Q: What does rVV10 give for ordered W0.25Mo0.75S2 (space group P-6m2, No. 187)?
A: The calculated maximum gap around the Fermi energy is 0.823 eV and the calculated ε(lowest unoccupied) − ε(highest occupied) is 0.823 eV.

Q: What does PBEsol give for the point defect Al_Si in ZnSiO3 (space group R32, No. 155) (1 in every 8 substituted)?
A: The calculated maximum gap around the Fermi energy is 3.328 eV and the calculated ε(lowest unoccupied) − ε(highest occupied) is 0.000 eV.

Q: What does HSE06 give for MnNiF4 (space group Cmmm, No. 65) (remark: doubtful)?
A: The calculated maximum gap around the Fermi energy is 4.194 eV.

Q: What does PBE give for ordered In0.25Ga0.25Al0.5P (space group Pm, No. 6)?
A: The calculated maximum gap around the Fermi energy is 1.306 eV and the calculated ε(lowest unoccupied) − ε(highest occupied) is 1.306 eV.

Q: What does HSE06@PBE give for SiO2 (space group Fddd, No. 70)?
A: The calculated maximum gap around the Fermi energy is 7.530 eV and the calculated ε(lowest unoccupied) − ε(highest occupied) is 7.530 eV.
Experiment gives SiO2 (quartz, P3121) a band gap of 9.0 eV (approximate).

Q: What does PBE give for the point defect V_O (q = 0) (site 3 of 6) in K3TaNb2O9 (space group P4mm, No. 99) (30-atom supercell) (remark: doubtful: the moment doesn't fit the electron count, so bands are partly filled on this k-mesh)?
A: The calculated maximum gap around the Fermi energy is 1.340 eV and the calculated ε(lowest unoccupied) − ε(highest occupied) is 0.000 eV.

Q: What does PBE0@PBE give for the point defect In_Ga (q = 0) (site 3 of 4) in ordered In0.2Ga0.8N (space group R3m, No. 160) (30-atom supercell)?
A: The calculated maximum gap around the Fermi energy is 2.219 eV and the calculated ε(lowest unoccupied) − ε(highest occupied) is 2.219 eV.
In experiments on In0.2Ga0.8N (alloy, P63mc), the band gap is 2.66 eV (film, 45 nm, band-edge photoluminescence peak).

Q: What does PBEsol give for zinc-blende ScN?
A: The calculated maximum gap around the Fermi energy is 2.359 eV and the calculated ε(lowest unoccupied) − ε(highest occupied) is 2.359 eV.
In experiments on ScN (Fm-3m), the band gap is 0.9 eV.

Q: What does GFN1-xTB (tight binding) give for the point defect V_C (q = 0) (site 1 of 8) in ordered Sn0.125Si0.875C (space group Cm, No. 8) (32-atom supercell) (remark: doubtful: the cell, or its vacuum, may be too small for this result)?
A: The calculated maximum gap around the Fermi energy is 0.357 eV and the calculated ε(lowest unoccupied) − ε(highest occupied) is 0.000 eV.

Task: estimate the HSE03 result for the point defect Mg_Na (11-fold site) in hexagonal Na3Sb (space group P6_3/mmc, No. 194) (1 in every 18 substituted).
Answer: calculated maximum gap around the Fermi energy 0.677 eV and calculated ε(lowest unoccupied) − ε(highest occupied) 0.000 eV
Measurements on Na3Sb (hexagonal, Na3As type, P63/mmc) find a band gap of 1.1 eV (n-type).

Task: estimate the HSE06 result for the point defect V_Sc (q = 0) (site 1 of 2) in Sc2InAl3N6 (space group Amm2, No. 38) (24-atom supercell) (remark: doubtful: the moment doesn't fit the electron count, so bands are partly filled on this k-mesh).
Answer: calculated maximum gap around the Fermi energy 1.848 eV, calculated ε(lowest unoccupied) − ε(highest occupied) 0.000 eV, total spin magnetic moment of the cell 1.499 μB and maximum site-projected spin moment 0.506 μB

Q: What does AM05 give for Ge7Si5 (space group P3m1)?
A: The calculated maximum gap around the Fermi energy is 0.427 eV and the calculated ε(lowest unoccupied) − ε(highest occupied) is 0.427 eV.

Q: What does PBE+D3 give for Hg substituting for Cd (site 3 of 3) in CdZnTe2 (space group P3m1) (1 in 12)?
A: The calculated maximum gap around the Fermi energy is 0.837 eV and the calculated ε(lowest unoccupied) − ε(highest occupied) is 0.837 eV.

Task: estimate the PBE result for Ta2O5 (space group Pmmn, No. 59).
Answer: calculated maximum gap around the Fermi energy 2.215 eV and calculated ε(lowest unoccupied) − ε(highest occupied) 2.215 eV
Experiment gives Ta2O5 (phase not stated) a band gap of 3.9 eV.

Q: What does HSE06+D3(BJ) give for the point defect Sn_Ga in a sheet of GaSe (1 in every 18 substituted)?
A: The calculated maximum gap around the Fermi energy is 1.926 eV, the calculated ε(lowest unoccupied) − ε(highest occupied) is 0.365 eV, the total spin magnetic moment of the cell is 1 μB and the maximum site-projected spin moment is 0.161 μB.

Q: What does r2SCANh give for the point defect O_N (site 4 of 4) in Ga5AlN6 (space group R3, No. 146) (dopant: O, 16.7%)?
A: The calculated maximum gap around the Fermi energy is 1.981 eV and the calculated ε(lowest unoccupied) − ε(highest occupied) is 0.000 eV.